Simulation summary

Cd2SSe [#156] | HSE06@PBE | calculated band gap 1.45 eV
Ni2PI [#166] | DFT-PBEsol | density 7.335 g/cm³ | mean distance to the nearest neighbour 2.398 Å | lattice constant a 3.603 Å | lattice constant c 16.63 Å | mean distance from the Ni site to its 3 nearest neighbours 2.261 Å
Ca5Bi3 [#193] | DFT-PBEsol | formation energy -0.90 eV/atom
BiPd [R-3m] | DFT (r2SCAN) (remark: doubtful: it includes the strain energy of another functional's geometry) | energy relative to the Cmc21 structure 141.1 meV/atom
Nd2ZnTiO6 [P4/mmm] | HSEsol | net magnetic moment 0.60 μB/atom
PtNi3Si4 [#6], +1.5% biaxial strain in the (001) plane | DFT-PBE | volume 13.2 Å³/atom
BaSr2O3 [P-3m1], -1% uniaxial strain along [0001] | rigid-ion Morse (force field) | energy relative to the unstrained cell 0.359 meV/atom | uniaxial stress, positive in tension -0.630 GPa
In3GaP3As [#44], Imm2 order with 50% unlike pairs | MACE-MPA-0+D3(BJ) (machine-learned potential) | energy relative to the Pm order -9.536 meV/atom
MgZn2S3 [P3m1], +2% biaxial strain in the (0001) plane | PET-OMAD-S+D3(BJ) (machine-learned potential) | energy relative to the unstrained cell 6.474 meV/atom | mean in-plane stress, positive in tension 2.573 GPa
BiGaSe2Te, nanosheet, on the lattice of BiSbSe2Te | HSE06@PBE (remark: doubtful) | electron affinity 5.50 eV
VN [Fm-3m], at 9 GPa | PET-OMAD-S (machine-learned potential) | bulk modulus 346 GPa; vs experimental value: VN (Fm-3m): bulk modulus 267.7 GPa (film, from elastic constants measured by line-focus acoustic microscopy)
Pd2ZnBi [#225] | DFT-PBEsol | lowest optical phonon at the zone centre (negative if imaginary) 94.33 cm⁻¹
TiReSi [#189], +3% uniaxial strain along [0001] | DFT-PBE | density of states within about 0.2 eV of the Fermi level 0.269 states/eV per atom | energy relative to the unstrained cell 9.993 meV/atom | uniaxial stress, positive in tension 7.148 GPa
GeSi3O8 [Cmmm], +1.12% shear strain between [010] and [001] | DFT (LDA) | energy relative to the unstrained cell 0.621 meV/atom | shear stress 2.202 GPa
LuInGa2O6 [P-3m1] | DFT-PBEsol | density 7.490 g/cm³ | mean distance to the nearest neighbour 1.988 Å | lattice constant a 3.372 Å | lattice constant c 11.82 Å | mean distance from the In site to its 6 nearest neighbours 2.202 Å
ZnTiIr2 [#225] | DFT (r2SCAN) (remark: without LO-TO splitting) | highest zone-center phonon frequency 253 cm-1